Simulation summary

Formula	Space group	System	Theory	Remark	Highest zone-center phonon frequency [cm⁻¹]	experiment
SrHOBr	P63mc	-	PBEsol	without LO-TO splitting	3597	-
Zn2STe	#156	-	PET-OMat-S (machine-learned potential)	without LO-TO splitting	309	-
InBiO2S	#99	with the lattice vectors of BiGaO2S	r²SCAN	without LO-TO splitting	641	-
Na2PbGeSe4	Cm	+2.25% biaxial strain in the (010) plane, other dimensions held	PBEsol	without LO-TO splitting	260	-
Sr-In-Ag-Pd compound SrIn4AgPd2	#71	-	PET-OMat-S (machine-learned potential)	without LO-TO splitting	161	-
Ir-Ag-Cu compound IrAgCu2	#123	external pressure of 2.5 GPa	r²SCAN	without LO-TO splitting	230	-
calcium metastannate	#148	under biaxial strain of -2% in the (0001) plane	PBEsol	without LO-TO splitting	622	-
SnGeSi	#12	-	PET-OMAD-S (machine-learned potential)	without LO-TO splitting	428	-
Cd2ZnTe3	P3m1	+1% biaxial strain in the (0001) plane, other dimensions held	Stillinger-Weber (force field)	without LO-TO splitting	257	-
Ti3InN	Pm-3m	-	PBEsol	without LO-TO splitting	603	-
Zn5MgS4Te2	#156	-	PBEsol	without LO-TO splitting	339	-
anatase titanium(IV) oxide	-	uniaxial strain ε = +0.75% along [100]	PBEsol	without LO-TO splitting	617	unstrained TiO2 (anatase, I41/amd): highest zone-centre phonon 639 cm⁻¹ (powder, Raman)
Li5PS	#123	-	PBEsol	without LO-TO splitting	484	-
Au2ZnGeTe4	I-4	-	PBEsol	without LO-TO splitting	206	-
MgTa2O6	P42/mnm	+3% biaxial strain in the (001) plane	PBEsol	without LO-TO splitting	833	-
V-Rh-Ir compound V2Rh3Ir3	#187	-	PBEsol	without LO-TO splitting	262	-
Ta-Pt compound TaPt2	#63	uniaxial strain ε = -1.5% along [100]	HSE06	without LO-TO splitting	192	-
HgCd3S3Se	R3m	on the lattice of HgZn3S3Se	B3LYP	without LO-TO splitting	353	-
hexagonal Gd2O3	P-3m1	-	HSE06	without LO-TO splitting	479	Gd2O3 (Ia-3): highest zone-centre phonon 569 cm⁻¹ (powder, Raman)
ScRh2NiB	P4/mmm	-	PBEsol	without LO-TO splitting	633	-
MoW3S3Se5	#156	under biaxial strain of -1% in the (0001) plane	r2SCAN+D3(BJ)	without LO-TO splitting	426	-
aluminium arsenide	-	under biaxial strain of -1% in the (111) plane	PBEsol	without LO-TO splitting	360	unstrained AlAs (zinc blende, F-43m): highest zone-centre phonon 363 cm⁻¹ (Raman)
Nb-Ga compound NbGa	#63	-	HSE06	without LO-TO splitting	304	-
MnAs2 (manganese arsenide)	#58	-	SevenNet-0 (machine-learned potential)	without LO-TO splitting	281	-
Mg2HgZn2Te5	R3m	-	HSE06	without LO-TO splitting	283	-
CV2	#164	uniaxial strain ε = +2.4% along [11-20]	HSE06	doubtful: the cells may differ in a second way, such as a distortion that only some of them made, so their differences needn't come from the stated change; without LO-TO splitting	757	-
AlInPAs	#25	-	PBEsol	without LO-TO splitting	404	-
Cs2GeP2	#72	-	HSEsol+SOC	without LO-TO splitting	374	-
Cs2CaCdP2 (cesium calcium cadmium phosphide)	#115	-	r²SCAN	without LO-TO splitting	282	-
ScGaAl2N4 (scandium gallium aluminum nitride)	#6	-	PBEsol	without LO-TO splitting	752	-
Mo2SSe2Te	#6	under biaxial strain of -1% in the (001) plane	HSE06+D3	without LO-TO splitting	426	-
HgMg3Se2Te2	#156	-	PBEsol	without LO-TO splitting	296	-